Cd2Hg2S3Se (space group Pmm2, orthorhombic) was studied in r2SCAN, where its shear modulus (VRH average) equals 15.18 GPa, its E_VRH equals 41.82 GPa, its Poisson's ratio (Voigt–Reuss–Hill average) equals 0.378, its polycrystalline longitudinal sound velocity equals 3.520 km s⁻¹, its S-wave velocity of the polycrystalline material equals 1.560 km s⁻¹ and its Debye temperature from elastic constants equals 175.4 K.

Within r2SCAN+D3(BJ), a (001)-oriented film of CuAl4 (~12 Å thick ({311} of the parent cubic lattice), outermost Al replaced by Sn) is found to have a vacuum work function of 4.1 eV.

Within PBE, the neutral Ca(i) defect in CaF2 (calcium difluoride) (space group Fm-3m, cubic) (supercell size: 24 atoms) is found to have a calculated width of the largest electronic gap close to EF of 6.309 eV and a calculated highest occupied to lowest unoccupied eigenvalue gap of 0.873 eV. In the lab, undoped CaF2 (Fm-3m) shows a band gap of 12.0 eV (298 K).

NiAl2O4 (nickel(II) aluminate) (space group Fddd, orthorhombic) was studied in HSE06, where its largest local magnetic moment (spin contribution) equals 1.676 μ_B.

HfTiCSi (space group Pmn21, orthorhombic) was studied in SevenNet-0 (machine-learned potential) (remark: doubtful: it relaxed to a cell whose proportions differ from the given one's by over 8%; without LO-TO splitting), where its highest optical phonon frequency at Γ equals 564 1/cm.

The (010) face of Ca2PtZn (space group Amm2, orthorhombic) (4.2 Å thick film) was studied in PBEsol (remark: doubtful: it includes the strain energy of another functional's geometry), where its surface energy per unit area equals 0.7 J m-2.

Within PBEsol, TaNbC2 (space group P-6m2) (remark: without LO-TO splitting) is found to have a highest optical phonon frequency at Γ of 695 1/cm.

Within PBE, the neutral H(i) defect in HfSnGe2O8 (space group C2, monoclinic) (pure-element reservoirs, 24-atom supercell) (remark: doubtful: it includes the strain energy of another functional's geometry) is found to have a formation energy of 1.7 eV.

K4SeS4 (space group P-43m, cubic) was studied in PBE (remark: doubtful), where its harmonic average of the effective mass of holes over crystal directions equals 4.059 m0.

An atomically thin sheet of o-silicon monophosphide (layer count 1) was studied in LAK, where its harmonic average of the effective mass of holes over crystal directions equals 1.823 m0.

Within PBE, the (101) face of φ-AgIn2 (4.5 Å thick film) is found to have a surface energy per unit area of 0.5 J m-2.

Within GLLB-SC, the (001) face of AlAs (aluminium arsenide) (space group Pa-3, cubic) (7.0 Å thick film) is found to have a calculated band gap Eg of 3.1 eV. In the lab, bulk AlAs (zincblende, F-43m) shows a band gap of 2.15 eV (298 K).

Within PBE, a neutral O vacancy (site 7 of 8) in Mg2InAl3O8 (space group Cm) (56-atom cell) is found to have a mean outward NN displacement Δr around the defect of -0.034 angstrom and a maximum host-atom displacement Δr_max of 0.050 angstrom.

The neutral V(Pb) defect in Li2PbGeS4 (space group I-42m, tetragonal) (supercell size: 32 atoms) was studied in r2SCAN, where its mean outward NN displacement Δr around the defect equals 0.089 angstrom and its maximum host-atom displacement Δr_max equals 0.165 angstrom.

Within PBE, a neutral Sn-on-Mo antisite in Ti4Mo2AlSn (space group R-3m) (32-atom cell) is found to have a mean outward NN displacement Δr around the defect of 0.063 angstrom and a maximum host-atom displacement Δr_max of 0.113 angstrom.

CaSnO3 (space group R-3) was studied in HSEsol, where its calculated band gap Eg equals 4.4 eV. In experiments on CaSnO3 (R-3), the band gap is 4.4 eV (powder, optical absorption).

An atomically thin sheet of Bi3SbTe6 was studied in PBE, where its VBM depth below vacuum equals 5.2 eV.

The (11-20) face of Ta2Nb2CN3 (space group P3m1, trigonal) (4.5 Å thick film) was studied in PBE, where its surface energy per unit area equals 2.9 J m-2.

The (0001) surface of NbW4 (space group R-3m) (4.6 Å film) was studied in PBE, where its surface energy per unit area equals 3.3 J m-2.

Within PET-OMAD-S (machine-learned potential), the (010) surface of Hf2V2CN3 (space group C2/m) (4.6 Å film) is found to have a surface energy per unit area of 2.6 J m-2.

Within PBEsol, the neutral V(Ga) defect (site 1 of 2) in InGa2N3 (space group P63mc, hexagonal) (pure-element reservoirs, 36-atom supercell) is found to have a formation energy of 7.4 eV.

Within PBE, the In(Zn) defect in B2 CuZn (substituted fraction x = 1/16) is found to have an electronic density of states near the Fermi level (within about 0.4 eV) of 0.257 states/eV per atom.

The neutral Mo(S) defect in MoSSe (space group P-6m2, hexagonal) (24-atom supercell at +2% (0001) epitaxial strain) was studied in rev-vdW-DF2, where its total magnetic moment per cell equals 2 μ_B and its largest local magnetic moment (spin contribution) equals 1.667 μ_B.

The neutral Ga(As) defect (site 3 of 6) in InGa2As3 (space group P3m1, trigonal) (pure-element reservoirs, 36-atom supercell) was studied in PBE+D3 (remark: doubtful: it includes the strain energy of another functional's geometry), where its formation energy equals 2.0 eV.

Within PBE, Br substituting for Te (next to 6 Bi) in a sheet of GeBi2Te4 (under +3% of biaxial strain in its plane, 6.25% Br) (remark: doubtful) is found to have a total magnetic moment per cell of 0.462 μ_B and a largest local magnetic moment (spin contribution) of 0.017 μ_B.

Within PBEsol, the (110) face of TiCrN2 (space group P4/mmm, tetragonal) (6.2 Å thick film) is found to have a vacuum work function of 3.5 eV.

Within PBEsol, the (11-20) surface of CuPt-ordered GaAlAs2 (space group R3m) (16.1 Å film) is found to have an E_vac − E_CBM of 4.3 eV.

SiTiN2 (space group R-3m) was studied in MS2 (remark: doubtful: it includes the strain energy of another functional's geometry), where its enthalpy of formation equals -0.9 eV/atom.

The (0001) face of hcp elemental gadolinium (5.8 Å thick film) was studied in r2SCAN, where its vacuum work function equals 3.6 eV. Experiment gives it a work function of 3.3 eV ((0001) face).

Within r2SCAN, Si2SnC (space group P31m, trigonal) is found to have a c33 of 243.5 GPa, a c44 of 66.11 GPa, a highest Γ-point phonon frequency of the simulation cell of 836.1 1/cm, a Poisson's ratio (Voigt–Reuss–Hill average) of 0.219, a polycrystalline longitudinal sound velocity of 6.948 km s⁻¹ and a S-wave velocity of the polycrystalline material of 4.167 km s⁻¹.

A sheet of MoSeTe (space group P21/m) (1 layer) was studied in PBE+D3(BJ), where its average distance from each atom to its closest neighbor equals 2.605 angstrom, its separation of the outermost nuclei along the surface normal equals 3.736 angstrom, its a equals 3.228 angstrom and its lattice constant b equals 6.287 angstrom.

Within rev-vdW-DF2, the B(C) defect in rhombohedral graphite (carbon) (x_B = 6.25%) is found to have an a of 2.491 angstrom, a c-axis lattice parameter of 9.914 angstrom, an avg. dopant–NN distance (3 neighbors) of 1.476 angstrom and a per-atom volume change ΔV/V0 of 2.300 %.